Calculated properties

Q: What does DFT-r2SCAN give for Fe5Co5Al6Si4 [P4/m]?
A: The volume is 10.8 Å³/atom.

Task: estimate the DFT-r2SCAN result for K3La2AsS2 [R-3m].
Answer: volume 39.2 Å³/atom

Q: What does DFT-HSE06 give for Ag3PSe4 [Pmn21]?
A: The volume is 25.3 Å³/atom.

Q: What does r2SCAN+rVV10 give for Ta2W3Ge2Si8 [P4/nmm]?
A: The volume is 14.1 Å³/atom.

Task: estimate the DFT-HSE06 result for Cu2SiTe3 [Pnnm].
Answer: volume 27.5 Å³/atom

Task: estimate the r2SCAN+rVV10 result for (NO)(BF3)(B2F7) [P1].
Answer: volume 12.0 Å³/atom

Task: estimate the DFT-r2SCAN result for ilmenite nickel(II) titanate [R-3].
Answer: volume 10.0 Å³/atom
In experiments on it, the volume is 10.11 Å³/atom (diffraction).

Q: What does r2SCAN+rVV10 give for Rb2HTeI [R3m]?
A: The volume is 39.9 Å³/atom.

Task: estimate the DFT-r2SCAN result for MgCuAl4 [P4/mmm] (treated as non-magnetic).
Answer: volume 15.8 Å³/atom

Q: What does r2SCAN+rVV10 give for Sr4Bi3Br [Pm-3m]?
A: The volume is 37.7 Å³/atom.

Q: What does DFT-r2SCAN give for Sc6Fe16Ga7Si [Fm-3m]?
A: The volume is 14.8 Å³/atom.

Task: estimate the r2SCAN+rVV10 result for osmium disilicide [P4/mmm].
Answer: volume 14.5 Å³/atom

Task: estimate the r2SCAN+U result for Ra2SrMoO6 [R-3].
Answer: volume 16.3 Å³/atom

Q: What does r2SCANh give for Na5Bi2Ti4Nb3O7F28 [P1]?
A: The volume is 14.6 Å³/atom.

Task: estimate the DFT-r2SCAN result for BaCaSi [Pnma].
Answer: volume 33.1 Å³/atom

Q: What does DFT-HSE06 give for Ba2Te7O16 [P2]?
A: The volume is 20.4 Å³/atom.